With DFT (PBEsol), we obtain for zinc-blende magnesium telluride a volume of 33 Å³ per atom. In experiments on MgTe (P63mc), the volume is 32.42 Å³/atom (diffraction).
Calculations on LaAlF6 (space group Fm-3m) with HSE06 hybrid DFT yield a calculated minimum direct energy gap of 9.277 eV.
Calculations on In3IrO6 (space group R-3) with B3PW91 yield a calculated bandgap energy of 1.5 eV.
Calculations on ZrTaSe2Te2 (space group P-3m1) with r2SCAN+D3(BJ) yield an a of 3.735 Å, a cell length c of 12.98 Å, a mass density of 7.256 g/cc, a mean NN distance of 2.739 Å, a d_min(Ta–first shell) of 2.796 Å and a maximum first-shell bond length around tantalum of 2.796 Å.
Calculations on CsLi2Cl3 (space group P-4m2) (in the CsLi2Br3 lattice) with HSE06 hybrid DFT yield a C33 of 16.89 GPa, a C44 of 4.63 GPa, a Poisson's ratio (Voigt–Reuss–Hill average) of 0.228, an aggregate compressional wave velocity VP of 2.693 km/s, an aggregate shear-wave velocity VS of 1.599 km/s and a θD from elastic constants of 169.0 K.
With r2SCAN meta-GGA, we obtain for perovskite MgGeO3 (space group Pnma) a ΔHf of -2.3 eV/atom. In the lab, MgGeO3 (phase not stated) shows a formation enthalpy of -2.5046 eV/atom (298 K).
Calculations on SrGaF5 (space group Immm) with HSE06 hybrid DFT yield a calculated bandgap energy of 8.2 eV.
With PET-OMAD-S (machine-learned potential), we obtain for Pt4AgPdSi2 (space group Cm) a volume of 15 Å³ per atom.
Calculations on Au2TlInS4 (space group P222_1) with DFT-LDA (remark: doubtful: it includes the strain energy of another functional's geometry) yield a ΔHf of -0.2 eV/atom.
Calculations on BaK2GeSSe3 (space group P1) (on the lattice of BaAg2GeSSe3) with DFT (PBEsol) yield an electron band mass of 0.41 m₀.
With MACE-MPA-0 (machine-learned potential), we obtain for TiZr3SiGe (space group P-6m2) an arithmetic mean of the Voigt and Reuss shear moduli of 54.01 GPa, a VRH-averaged elastic modulus E of 142.7 GPa, a C11 of 206.3 GPa, a C12 of 129.1 GPa, a C13 of 71.45 GPa and a C33 of 237.8 GPa.
With DFT (PBEsol), we obtain for VPd6In (space group P4/mmm) (under an applied pressure of 5 GPa) a calculated bandgap energy of 0.0 eV.
With r2SCAN meta-GGA, we obtain for RuCu3Al5 (space group I-4m2) (-2.4% uniaxial strain along [100]) a cell length c of 17.81 Å, a mass density of 5.132 g/cc, a mean NN distance of 2.419 Å, a d_min(Al–first shell) of 2.393 Å, a maximum first-shell bond length around aluminum of 3.100 Å and a mean transverse strain ε_trans of 0.928 %.
With HSE06 hybrid DFT, we obtain for lead pyrotantalate (space group C2/m) a volume of 18 Å³ per atom.
With DFT (PBEsol), we obtain for Mn5Pt (space group P-62m) (in the Mn5Ni lattice) a DOS within ~0.2 eV of EF of 1.113 states/eV per atom, an arithmetic mean of the Voigt and Reuss shear moduli of 197.9 GPa, a VRH-averaged elastic modulus E of 515.8 GPa, a C11 of 692.8 GPa, a C12 of 354.6 GPa and a C13 of 263.4 GPa.
With DFT (PBEsol), we obtain for Mg3AlN3 (space group P6_3/mmc) a mass density of 2.456 g/cc, a mean NN distance of 1.920 Å, an a of 3.552 Å, a cell length c of 17.56 Å and a mean bond length between the Al site and its 2 nearest neighbours of 1.749 Å. Experimentally, Mg3AlN3 (hexagonal) has a density of 2.8 g/cm³.
With DFT (PBEsol), we obtain for Fe10Si (space group C2/m) (non-spin-polarized) (remark: doubtful: the cells may differ in a second way, such as a distortion that only some of them made, so their differences needn't come from the stated change) a DOS within ~0.4 eV of EF of 1.469 states/eV per atom and an energy relative to the ferromagnetically initialized state of 203.4 meV per Fe atom.
Calculations on C6H6N2OS2 (space group P21) with revTPSS yield a calculated bandgap energy of 1.9 eV.
With DFT (PBEsol), we obtain for lanthanum chromium oxide (space group R-3c) (+3% biaxial (10-10) strain at constant perpendicular cell length) a maximum spin magnetic moment on a single atom of 2.604 μB, an elastic strain energy of 22.88 meV per atom and a direction-averaged in-plane stress σip (positive for tension) of 10.76 GPa. Experimentally, unstrained LaCrO3 (Pnma) has an ordered moment of 2.8 μB (powder, for Cr, neutron diffraction).
Calculations on manganese(II) pyrovanadate (space group C2/c) with HSE12s yield a hole conductivity effective mass (directional harmonic mean) of 1.753 m₀ and a maximum spin magnetic moment on a single atom of 4.279 μB. Experimentally, Mn2V2O7 (alpha, triclinic, P-1) has an ordered moment of 5.19 μB (single crystal, for Mn, 4 K, single-crystal neutron diffraction refinement).
Calculations on C4H5BrAtN3 (space group P-1) with rVV10 yield a bulk modulus of 14 GPa.
Calculations on β-tin(II) selenide (+3% (001) biaxial strain) with rVV10 yield a volume of 29 Å³ per atom. As measured, unstrained SnSe (Fm-3m) has a volume of 27.27 Å³/atom (diffraction).
Calculations on Mg3LaZr2 (space group P4/mmm) with r2SCAN+rVV10 (remark: doubtful: it includes the strain energy of another functional's geometry) yield a ΔHf of 0.1 eV/atom.
With MACE-MPA-0 (machine-learned potential), we obtain for Zr2V2CN3 (space group Cmmm) a ΔHf of -1.2 eV/atom.